{"formula": "Sc2CoNiZn2", "sg": "#51", "xc": "vdW-DF3-opt2", "computed band gap [eV]": 0.0}
{"formula": "ZrTaCoSi2", "sg": "#119", "xc": "LDA", "density of states within about 0.2 eV of the Fermi level [states/eV per atom]": 0.887, "spin polarisation near the Fermi level [%]": -0.72, "largest spin moment on one atom [μB]": 0.846}
{"formula": "KNdO2", "sg": "#166", "xc": "PBEsol+SOC", "net magnetic moment [μB per atom]": 0.7}
{"formula": "YNbN2", "sg": "P-6m2", "xc": "r2SCAN", "volume [Å³ per atom]": 12}
{"formula": "PtPdGe2", "sg": "#31", "xc": "rev-vdW-DF2", "computed band gap [eV]": 0.0}
{"formula": "HfTi2Pt4Sb4", "sg": "#39", "xc": "OFR2", "remark": "doubtful: it includes the strain energy of another functional's geometry", "formation energy [eV per atom]": -0.8}
{"formula": "ScHfZrTi5", "sg": "#38", "xc": "r2SCAN", "volume [Å³ per atom]": 19}
{"formula": "CO2", "sg": "#14", "xc": "r2SCAN", "volume [Å³ per atom]": 7, "measured": "CO2 (Pa-3): volume 14.82 Å³/atom (150 K, diffraction)"}
{"formula": "ordered Hf0.5Zr0.5N", "sg": "#12", "case": "under biaxial strain of +0.5% in the (001) plane", "xc": "PET-OMAD-S (machine-learned potential)", "energy relative to the unstrained cell [meV/atom]": 0.819, "mean in-plane stress, positive in tension [GPa]": 2.241}
{"formula": "Sr3PbTi2O9", "sg": "#164", "case": "in the Sr3PbSn2O9 lattice", "xc": "PBEsol", "median energy of the optical transitions [eV]": 5.346}
{"formula": "Ba2CaSe3", "sg": "#164", "xc": "OFR2", "volume [Å³ per atom]": 32}
{"formula": "Co2WSi3", "sg": "#115", "xc": "PBEsol", "lowest optical phonon at the zone centre (negative if imaginary) [cm⁻¹]": 193.5}
{"formula": "HfScAl", "sg": "#194", "xc": "PBEsol", "elastic constant C33 [GPa]": 162.5, "elastic constant C44 [GPa]": 51.44, "Poisson's ratio (Hill average)": 0.304, "longitudinal speed of sound in a polycrystal [km/s]": 4.631, "transverse speed of sound in a polycrystal [km/s]": 2.459, "elastic Debye temperature [K]": 302.1}
{"formula": "C4H4N8", "sg": "#14", "case": "at 4 GPa", "xc": "r²SCAN+D3(BJ)", "lattice constant a [Å]": 7.215, "lattice constant b [Å]": 4.991, "lattice constant c [Å]": 8.795, "density [g/cm³]": 1.976, "mean distance to the nearest neighbour [Å]": 1.184, "shortest distance from N to its first shell of neighbours [Å]": 1.247, "measured": "C4H4N8 (P21/c): a = 7.488, b = 5.266 Å (single crystal, 93 K, single-crystal X-ray diffraction, on the paper's own axes)"}
{"formula": "NiCo2TiO6", "sg": "R3", "xc": "PBEsol", "remark": "without LO-TO splitting", "highest zone-center phonon frequency [cm⁻¹]": 644}
{"formula": "LiN3", "sg": "#166", "case": "+3.38% shear deformation between [0001] and [1-100]", "xc": "evGW0@r²SCAN", "computed smallest direct gap [eV]": 8.039}
{"formula": "cubic PbHfO3", "xc": "LDA", "formation energy [eV per atom]": -3.0}
{"formula": "PdPt2AsTe", "sg": "#11", "xc": "WC", "remark": "doubtful: it includes the strain energy of another functional's geometry", "formation energy [eV per atom]": -0.2}
{"formula": "Ru2Ge3", "sg": "#167", "case": "under biaxial strain of +0.5% in the (10-10) plane", "xc": "HSE06", "volume [Å³ per atom]": 17, "measured": "unstrained Ru2Ge3 (Pbcn): volume 14.68 Å³/atom (diffraction)"}
{"formula": "NbMn2Te6", "sg": "C2/m", "xc": "HSE06", "density of states within about 0.2 eV of the Fermi level [states/eV per atom]": 0.440, "spin polarisation near the Fermi level [%]": 34.62, "largest spin moment on one atom [μB]": 3.945}
{"formula": "CaFeO2", "sg": "#123", "xc": "optB88-vdW", "net magnetic moment [μB per atom]": 0.8}
{"formula": "Pt3NiS8", "sg": "R-3m", "case": "+1.6% biaxial strain in the (10-10) plane", "xc": "HSE06+D3", "lattice constant c [Å]": 16.90, "density [g/cm³]": 6.329, "mean distance to the nearest neighbour [Å]": 2.307, "shortest distance from S to its first shell of neighbours [Å]": 2.263, "longest distance from S to its first shell of neighbours [Å]": 2.374, "strain normal to the (10-10) plane [%]": -0.548}
{"formula": "Au2AlGaO4", "sg": "#166", "case": "in the Ag2AlGaO4 lattice", "xc": "r2SCAN", "computed band gap [eV]": 0.5}
{"formula": "AlAsSSe3", "sg": "#1", "xc": "r2SCAN", "remark": "doubtful", "hole mass (harmonic mean over directions) [m_e]": 1.153}
{"formula": "RbCrSe2O8", "sg": "#147", "xc": "r2SCAN", "largest spin moment on one atom [μB]": 2.832}
{"formula": "BaIn6Sn2", "sg": "#123", "xc": "HSE06", "remark": "doubtful", "density of states within about 0.2 eV of the Fermi level [states/eV per atom]": 0.578}
{"formula": "kesterite-type Cu2ZnSnS4", "xc": "PBEsol", "volume [Å³ per atom]": 19, "measured": "volume 20.02 Å³/atom (293 K, diffraction)"}
{"formula": "Co5Ni2Si2Ge2", "sg": "P3m1", "case": "-1% uniaxial strain along [11-20]", "xc": "MACE-MPA-0 (machine-learned potential)", "energy relative to the unstrained cell [meV/atom]": 0.587, "uniaxial stress, positive in tension [GPa]": -1.566}
{"formula": "Fe3C2", "sg": "#63", "xc": "PBEsol", "longitudinal speed of sound in a polycrystal [km/s]": 7.598, "transverse speed of sound in a polycrystal [km/s]": 3.710, "elastic Debye temperature [K]": 613.4}
{"formula": "LaCoGe", "sg": "#109", "xc": "PBEsol", "volume [Å³ per atom]": 20, "measured": "LaCoGe (P4/nmm): volume 20.60 Å³/atom (diffraction)"}
{"formula": "ZrNbAg6", "sg": "#38", "xc": "PET-MAD-S 1.6 (machine-learned potential)", "lowest optical phonon at the zone centre (negative if imaginary) [cm⁻¹]": -36.16}
{"formula": "LiRuSe3", "sg": "#148", "xc": "PBEsol", "density of states within about 0.2 eV of the Fermi level [states/eV per atom]": 0.725}